{"formula": "CeAuOS", "sg": "Cmme, no. 67", "case": "+3.6% shear strain between [010] and [001]", "xc": "OFR2", "remark": "doubtful: the cells may be in different spin or electronic states, so their differences needn't come from the stated change", "total magnetic moment per atom [μB/atom]": 0.24}
{"formula": "NiPt", "sg": "P2/m, no. 10", "case": "+1% uniaxial strain along [001]", "xc": "GGA-PBEsol", "total magnetic moment per atom [μB/atom]": 0.50, "observed": "unstrained Ni0.5Pt0.5 (alloy, Fm-3m): saturation moment per atom 0.22 μB (average moment per atom)"}
{"formula": "face-centered cubic Ni", "case": "+0.75% uniaxial strain along [111]", "xc": "OFR2", "total magnetic moment per atom [μB/atom]": 0.67, "observed": "unstrained Ni (fcc, Fm-3m): saturation moment per atom 0.61 μB (298 K)"}
{"formula": "LuMn₆Se₈", "sg": "Fm-3m, no. 225", "case": "+2% uniaxial strain along [111]", "xc": "GGA-PBEsol", "remark": "not the ground state", "total magnetic moment per atom [μB/atom]": 1.70}
{"formula": "BaCaMnCoO₅", "sg": "I4/mmm, no. 139", "xc": "optPBE-vdW", "total magnetic moment per atom [μB/atom]": 0.55}
{"formula": "UPt₂Ge₂", "sg": "P4/nmm, no. 129", "xc": "LDA+SOC", "total magnetic moment per atom [μB/atom]": 0.30}
{"formula": "IrMn₇", "sg": "Fm-3m, no. 225", "case": "+0.5% uniaxial strain along [001]", "xc": "GGA-PBEsol", "remark": "doubtful", "total magnetic moment per atom [μB/atom]": 0.00}
{"formula": "Ba₂OsAs₂", "sg": "I4/mmm, no. 139", "xc": "r²SCAN", "total magnetic moment per atom [μB/atom]": 0.07}
{"formula": "WCr₂PtC", "sg": "P4/mmm, no. 123", "case": "on the lattice of WCr2PtN", "xc": "HSE", "total magnetic moment per atom [μB/atom]": 0.00}
{"formula": "FeNi2Te4", "sg": "C2/m", "case": "+0.5% biaxial strain in the (100) plane", "xc": "GGA-PBEsol", "total magnetic moment per atom [μB/atom]": 0.07}
{"formula": "Na₂FeBr₄", "sg": "Cmmm, no. 65", "case": "spins parallel", "xc": "HSEsol", "total magnetic moment per atom [μB/atom]": 0.57}
{"formula": "ScRu₂Co", "sg": "P4/mmm, no. 123", "xc": "HSE", "total magnetic moment per atom [μB/atom]": 0.61}
{"formula": "LiCoFeO₃", "sg": "C2, no. 5", "xc": "GGA-PBEsol", "remark": "doubtful: it relaxed to a cell whose proportions differ from the given one's by over 8%", "total magnetic moment per atom [μB/atom]": 0.18}
{"formula": "CuMoO₄", "sg": "Cmcm, no. 63", "case": "+1.6% uniaxial strain along [100]", "xc": "optB88-vdW", "total magnetic moment per atom [μB/atom]": 0.17}
{"formula": "IrNi₅", "sg": "P-62m, no. 189", "xc": "rVV10+SOC", "total magnetic moment per atom [μB/atom]": 0.55}
{"formula": "FeBr₃", "sg": "R-3, no. 148", "xc": "r2SCAN+rVV10+SOC", "total magnetic moment per atom [μB/atom]": 0.00}
{"formula": "Cr3Cu7", "sg": "C2/m", "xc": "r²SCAN", "remark": "not the ground state", "total magnetic moment per atom [μB/atom]": 0.41}
{"formula": "LiCa₂RuO₆", "sg": "I4/m, no. 87", "case": "+1.6% uniaxial strain along [110]", "xc": "r2SCAN+D3(BJ)-ATM", "total magnetic moment per atom [μB/atom]": 0.10}
{"formula": "NpOSe", "sg": "P4/nmm, no. 129", "case": "+2.4% uniaxial strain along [100], other dimensions held", "xc": "GGA-PBEsol", "total magnetic moment per atom [μB/atom]": 1.00}
{"formula": "NaCl-type NpP", "xc": "GGA-PBEsol", "total magnetic moment per atom [μB/atom]": 1.75}
{"formula": "Fe6Co", "sg": "R-3m", "case": "at 3 GPa", "xc": "rVV10", "total magnetic moment per atom [μB/atom]": 2.23}
{"formula": "C₄H₁₂Br₄CuN₂", "sg": "C2/c, no. 15", "case": "at 6 GPa", "xc": "r2SCAN+D3(BJ)", "total magnetic moment per atom [μB/atom]": 0.04}
{"formula": "Mn₃Co₃Ni₂", "sg": "Immm, no. 71", "case": "+3% biaxial strain in the (100) plane", "xc": "WC", "total magnetic moment per atom [μB/atom]": 1.67}
{"formula": "K₃CeP₂S₈", "sg": "P2₁/c, no. 14", "xc": "MVS", "total magnetic moment per atom [μB/atom]": 0.07}